Simulation summary

r²SCAN run on Hf3TaN2 [Cmcm, orthorhombic], (010) surface plane finished: E_surf = 2.46 J/m2
r²SCAN run on Li6ZnO4 [P4_2/nmc, tetragonal] finished: D_calc = 2.92 g/cm3, energy relative to competing phases = -10 meV/atom, cohesive energy (E_coh) = 3.97 eV atom⁻¹
GGA-PBEsol run on ScHfSn [P6_3/mmc, hexagonal], (11-20) surface plane finished: electron work function = 3.93 eV
G₀W₀@r2SCAN run on Mg3SeS2 [Cc, monoclinic] finished: calculated G₀W₀ quasiparticle gap to which the spectrum is aligned = 5.13 eV, calculated E_g^QP (G₀W₀) = 5.13 eV
r2SCAN+rVV10, from the optical spectrum run on La4SbTe2 [I-42d, tetragonal] finished: conduction-electron plasma energy = 1.61 eV
r²SCAN run on SrY2O4 [Pnma] finished: r2SCAN phonon thermal conductivity in the a direction at 300 K from Boltzmann transport theory = 3.14 W m-1 K-1, κ_L along b at 300 K (r2SCAN, phonon BTE) = 7.17 W m-1 K-1, lattice thermal conductivity along the c axis at 300 K (BTE, r2SCAN) = 2.93 W m-1 K-1, Λ_50 at 300 K (phonon BTE, r2SCAN) = 20.0 nm, directionally averaged lattice thermal conductivity κ_l at 300 K for a monoisotopic composition (Peierls–Boltzmann equation, r2SCAN) = 4.42 W m-1 K-1, proportion of heat-carrying phonon scattering due to four-phonon interactions in an r2SCAN BTE calculation at 300 K = 10.8 %; vs expt.: thermal conductivity = 7.6 W/(m K) (polycrystal, 99% dense, 300 K, laser flash with DSC heat capacity), thermal conductivity = 7.6 W/(m K) (polycrystal, 300 K, 98.8% dense, laser flash)
r²SCAN run on Ni6ZnSn [P-6m2, hexagonal] finished: heat of formation = -0.10 eV atom⁻¹
HSE run on BaLa2ZnO5 [I4/mcm, tetragonal], temperature: 300 finished: c-axis lattice thermal conductivity at 300 K from the Boltzmann transport equation with HSE06 = 2.28 W m-1 K-1